Computed values

At the DFT-PBEsol level, ZnSnO3 in C2/m (remark: doubtful: it includes the strain energy of another functional's geometry) shows an E_f of -1.5 eV atom⁻¹.
According to DFT (LDA), Sc2In2AlN5 in Imm2 (remark: doubtful: it includes the strain energy of another functional's geometry) has an E_f of -1.1 eV atom⁻¹.
At the DFT-PBE level, the (11-20) surface of AlVC2 in P3m1 (6.8 Å film) shows an electron affinity (EA) of 3.9 eV.
At the DFT (LDA) level, a two-dimensional (2D) nanosheet of monoclinic GaIn5Se6 in #8 (2 layers) shows a calculated electronic band gap of 1.0 eV.
At the DFT-PBE level, the (010) facet of orthorhombic PtSi2Zr in #31 (11.6 Å film) shows a WF of 3.6 eV.
According to SCAN, the (110) facet of tetragonal AlN2Sc in #123 (8.6 Å film) has an electron affinity (EA) of 2.0 eV.
At the EAM (force field) level, the (110) facet of orthorhombic Mo3W in #67 (6.5 Å film) shows a surface energy σ of 2.7 J/m².
In the lab, FeB (Pnma) shows a = 5.51, b = 2.95, c = 4.06 Å (powder, room-temperature XRD, on the paper's own axes) and a density of 6.73 g/cm³ (orthorhombic, theoretical density). According to DFT-PBEsol, orthorhombic iron monoboride (FeB) in #62 has a cell parameter a of 5.315 Å, a b of 2.941 Å, a c of 3.958 Å, a mass density of 7.157 g cm⁻³, a mean distance to the closest neighbouring atom of 1.955 Å and a shortest nearest-neighbor distance of 1.793 Å.